{"compound": "SbSBr", "space_group": "Pnma", "system": "on the r2SCAN+rVV10 structure", "method": "LC-ωPBE", "calculated direct band gap [eV]": 7.02, "experiment": "band gap 2.2 eV (single crystal, photoconductivity spectrum)"}
{"compound": "Er3Al5O12 garnet", "method": "r²SCANh", "atomic volume [Å3/atom]": 10.6, "experiment": "volume 10.78 Å³/atom (293 K, diffraction)"}
{"compound": "B1 BaSe", "method": "r²SCANh", "atomic volume [Å3/atom]": 36.7, "experiment": "volume 35.94 Å³/atom (diffraction)"}
{"compound": "α-AgGaO2", "method": "DFT-LDA", "K0 [GPa]": 174, "experiment": "bulk modulus 169 GPa (3-layer polytype, powder, synchrotron XRD to 9.7 GPa)"}
{"compound": "Zn2PN3", "space_group": "Cmc2_1", "method": "MS2", "formation energy [eV per atom]": -0.39}
{"compound": "RhPb intermetallic", "space_group": "P6/mmm", "method": "BEEF-vdW", "atomic volume [Å3/atom]": 22.2, "experiment": "volume 20.61 Å³/atom (diffraction)"}
{"compound": "rock-salt TiN", "space_group": "Fm-3m", "method": "vdW-DF3-opt2", "formation energy [eV per atom]": -1.97, "experiment": "formation enthalpy -336.2 kJ/mol (B1, 298 K)"}
{"compound": "platinum telluride PtTe", "space_group": "R-3m", "method": "vdW-DF2", "atomic volume [Å3/atom]": 27.0, "experiment": "volume 22.65 Å³/atom (diffraction)"}
{"compound": "cubic CaTiO3", "space_group": "Pm-3m", "method": "revTPSS", "atomic volume [Å3/atom]": 11.6, "experiment": "CaTiO3 (Pnma): volume 11.18 Å³/atom (diffraction)"}
{"compound": "Sr3Ga3TaSi2O14", "space_group": "P321", "method": "HSEsol", "lattice parameter a [Å]": 8.241, "c-axis lattice parameter [Å]": 5.038, "experiment": "a = 8.293, c = 5.078 Å (diffraction)"}
{"compound": "lanthanum zirconium sulfide La2ZrS5", "space_group": "Pnma", "method": "PBE0", "calculated energy band gap [eV]": 2.54}
{"compound": "beta1-Ni3Si", "method": "r²SCAN+D3", "atomic volume [Å3/atom]": 10.2}
{"compound": "cadmium telluride CdTe", "method": "optB86b-vdW", "K0 [GPa]": 39, "experiment": "bulk modulus 42 GPa (zincblende)"}
{"compound": "Ag8SiS6", "space_group": "Pna21", "method": "RPBE", "remark": "it relaxed far from the starting structure", "formation energy [eV per atom]": -0.18}
{"compound": "Hf2SnC MAX phase", "method": "AM05", "atomic volume [Å3/atom]": 16.9}
{"compound": "stephanite (Ag5SbS4)", "method": "r²SCAN0", "formation energy [eV per atom]": -0.26}
{"compound": "C14 ScMn2", "space_group": "P63/mmc", "method": "HSE", "atomic volume [Å3/atom]": 19.3}
{"compound": "chromium oxide Cr2O3", "space_group": "R-3c", "method": "GGA-PBEsol", "atomic volume [Å3/atom]": 9.3, "experiment": "volume 9.64 Å³/atom (diffraction)"}
{"compound": "CeIn3 intermetallic", "space_group": "Pm-3m", "method": "vdW-DF-cx", "formation energy [eV per atom]": -0.43, "experiment": "formation enthalpy -47.88 kcal/mol, or -0.5191 eV/atom (AuCu3 type, 298 K, DTA)"}
{"compound": "ZrSiO4", "space_group": "I4_1/amd", "method": "r²SCANh", "high-frequency dielectric constant": 3.71, "experiment": "electronic permittivity 3.84 (zircon, above 10^12 Hz)"}
{"compound": "C15 ZrMo2", "space_group": "Fd-3m", "method": "revPBE+D3", "magnetic moment [μB/atom]": 0.00}
{"compound": "chalcopyrite CdSnAs2", "space_group": "I-42d", "method": "OFR2", "shear modulus of a randomly oriented polycrystal [GPa]": 24.8, "aggregate Young's modulus [GPa]": 65.1, "polycrystalline Poisson's ratio ν": 0.314, "second-order elastic constant C11 [GPa]": 79.7, "second-order elastic constant C12 [GPa]": 47.7, "second-order elastic constant C13 [GPa]": 48.0, "experiment": "Young's modulus 75.3 GPa"}
{"compound": "L12-ordered Mn3Ir", "method": "RPBE", "lattice parameter a [Å]": 3.731, "experiment": "a = 3.78 Å (L12 (AuCu3 type))"}
{"compound": "CsCl-type CsBr", "space_group": "Pm-3m", "method": "PBE0", "calculated direct band gap [eV]": 6.23, "experiment": "band gap 7.3 eV"}